Simulation summary

formula, symmetry, system, observed, method, remark, result
rhombohedral LaOF, -, "O vacancy, in the growth regime where the defect forms most readily", -, r2SCAN with HSE06 band edges, further charges may be stable, formation energy with Fermi level in mid gap -1.42 eV
Ca3ZnCoO6, C2/c, "neutral Ca vacancy, site 4e at 0 0.12 0.25, Ca-rich", -, r2SCAN+U, -, change of net moment 1.8 μB
orthorhombic SiSe2, Ibam, "(110) surface, ending in Se over Se and 2 Si", -, r2SCAN+rVV10, -, tensile surface stress averaged over directions -0.1 N/m
YScO3, R-3, "(0001) slab, Y termination above 3 O, from the bulk band edges", -, r2SCAN, -, electron affinity -1.1 eV
Mg2Zn3SeS4, I-4m2, "N on S's site, site 4f at 0 0.5 0.64", -, r2SCAN with HSE06 band edges, -, zero phonon line (electron capture at charge 0) 2.69 eV; relaxation energy (electron capture at charge 0) 0.49 eV; mean phonon energy (electron capture at charge 0) 41 meV; lower bound on the Huang Rhys factor (electron capture at charge 0) 11.8; classical barrier to nonradiative capture (electron capture at charge 0) 2.46 eV; emission peak if radiative (electron capture at charge 0) 2.20 eV
chalcopyrite MgSnAs2, -, As vacancy, -, DD-RSH-CAM, -, transition level above valence band (+1/0) 0.70 eV; transition level below conduction band (+1/0) 0.76 eV; transition level above valence band (0/-1) 0.99 eV; transition level below conduction band (0/-1) 0.47 eV
HgTe, F-43m, -, "band gap 0 eV (a semimetal, at an unstated temperature)", r2SCAN+rVV10, -, theoretical band gap with spin-orbit coupling 0.00 eV
alpha-Sn, -, dilute limit of Si doping, -, r2SCAN, it replaces Sn, heat of solution from its element 0.53 eV; heat of solution at saturation 0.53 eV; change of volume -17.9 Å³ per solute atom